First-principles data

With GGA-PBEsol, we obtain for Sn2CdCa in #123 a N(E) within ~0.2 eV of EF of 0.454 states/eV per atom.
With GGA-PBE, we obtain for SnCd2Se2Te in #156 (at 3 GPa) a N(E) within ~0.2 eV of EF of 0.137 states/eV per atom.
Calculations on Bi2Ag in #139 with WC yield a N(E) within ~0.2 eV of EF of 0.522 states/eV per atom and a Fermi-surface average of vF of 9.252 10⁵ m/s.
Calculations on AlRhRuTa in #99 (on the lattice of TaRuCoAl) with GGA-PBEsol yield a N(E) within ~0.2 eV of EF of 0.665 states/eV per atom, a Fermi-surface average of vF of 3.202 10⁵ m/s, a direction-averaged Drude plasma frequency of 4.582 eV, an ab-plane unscreened plasma frequency of 5.428 eV, a c-axis unscreened plasma energy of 2.010 eV and a direction-averaged ρλ of 9.395 10⁻¹⁶ Ω m².
With r²SCAN, we obtain for B2 AlRu in #221 (at 6 GPa) a N(E) within ~0.2 eV of EF of 0.730 states/eV per atom, a Fermi-surface average of vF of 5.989 10⁵ m/s and a melting point of 2896 K. Measurements on AlRu (Pm-3m) at ambient pressure find a melting point of 2306 K.
Calculations on PdTe2 in P-3m1 with r²SCAN+rVV10 yield a N(E) within ~0.2 eV of EF of 0.462 states/eV per atom and a Fermi-surface average of vF of 6.681 10⁵ m/s.
Calculations on Ba2PbNbO6 in P4/mmm with GGA-PBEsol yield a N(E) within ~0.2 eV of EF of 0.061 states/eV per atom.
Calculations on cubic double perovskite OsCaBa2O6 (-0.5% biaxial strain in the (111) plane) with GGA-PBEsol (remark: not the ground state) yield a N(E) within ~0.2 eV of EF of 0.522 states/eV per atom, a spin polarization near EF of 61.55 %, a maximum site-projected spin moment of 1.062 Bohr magnetons, an energy relative to the unstrained structure of 0.533 meV atom⁻¹ and a mean in-plane stress σ∥ (positive = tensile) of -0.978 GPa.